Calculated properties

BaMgAg2Al (I-4m2)
functional: DFT (PBEsol)
atomic volume: 24.1 Å³ per atom

AuCuF6 (R-3), +4.5% shear strain between [0001] and [11-20]
functional: r2SCAN meta-GGA
remark: without LO-TO splitting
highest optical phonon frequency at Γ: 570 cm⁻¹

LiLa2AuO2Te2 (P-4m2)
functional: MACE-MPA-0 (machine-learned potential)
bulk modulus: 61 GPa

BaLaNO (R3m), +0.5% biaxial strain in the (10-10) plane
functional: r2SCAN meta-GGA
remark: without LO-TO splitting
highest optical phonon frequency at Γ: 451 cm⁻¹

ZrN (P-62m)
functional: DFT-LDA
atomic volume: 12.7 Å³ per atom
lab value: ZrN (Fm-3m): volume = 11.99 Å³/atom (diffraction)

Ca3AuN (Pm-3m), -2.4% uniaxial strain along [001]
functional: optB88-vdW
average DOS within approximately ±0.2 eV of the Fermi level: 0.507 states/eV per atom
energy relative to the unstrained structure: 4.887 meV atom⁻¹
σ (uniaxial, tension positive): -2.943 GPa

ScAlN2 (P-4m2), at 2 GPa
functional: r2SCAN meta-GGA
atomic volume: 12.3 Å³ per atom

Ba2CaMgZn2Se6 (C2/m)
functional: SCAN
computed band gap Eg: 2.32 eV

AgIn (Cmcm)
functional: HISS+SOC
remark: doubtful
average vF: 12.92 10⁵ m/s

NaO2Cl (C2/c), -0.5% uniaxial strain along [001]
functional: AK13
computed minimum direct band gap: 3.541 eV

TiSi4TaC6 (P3m1), +2.4% biaxial strain in the (10-10) plane
functional: DFT (PBEsol)
atomic volume: 11.8 Å³ per atom

NaAuS3 (C2/c)
functional: HSE06 hybrid DFT
formation enthalpy: -0.40 eV/atom

Rb4I3BrF4 (Amm2), +1% uniaxial strain along [001]
functional: SCAN+rVV10
computed minimum direct band gap: 1.947 eV

ZrTiMo (P3m1)
functional: WC
average DOS within approximately ±0.2 eV of the Fermi level: 1.010 states/eV per atom
average vF: 2.795 10⁵ m/s

Ge3Si2C (P3m1)
functional: DFT (PBEsol)
formation enthalpy: 0.34 eV/atom

Cu2Ga2Se3Te (C2), +3.6% shear strain between [100] and [010]
functional: DFT (PBEsol)
energy relative to the unstrained structure: 3.685 meV atom⁻¹
shear component of the stress tensor: 1.441 GPa

AgNi7 (P4/mmm), on the lattice of AgCu7
functional: EAM (force field)
softest optical mode frequency at q = 0 (negative if unstable): 53.69 cm⁻¹

ordered Ge0.5Si0.5O2 (P21/c)
functional: HSE06 hybrid DFT
computed band gap Eg: 5.22 eV

HfSTe (R-3m)
functional: r2SCAN+D3(BJ)
formation enthalpy: -1.42 eV/atom

Ba4SrAu2S7O (Cm)
functional: PET-MAD-S 1.6 (machine-learned potential)
remark: without LO-TO splitting
highest optical phonon frequency at Γ: 476 cm⁻¹

InAl5N6 (P31m)
functional: LAK
computed band gap Eg: 4.05 eV

TiVBr6 (P-31m)
functional: revTPSS
largest local spin magnetic moment μ_spin: 2.187 μB

Sc2CdIn (Fm-3m)
functional: r2SCAN meta-GGA
average DOS within approximately ±0.2 eV of the Fermi level: 0.808 states/eV per atom
average vF: 2.721 10⁵ m/s

AgZnAsO4 (I-4)
functional: DFT (PBEsol)
bulk modulus: 46 GPa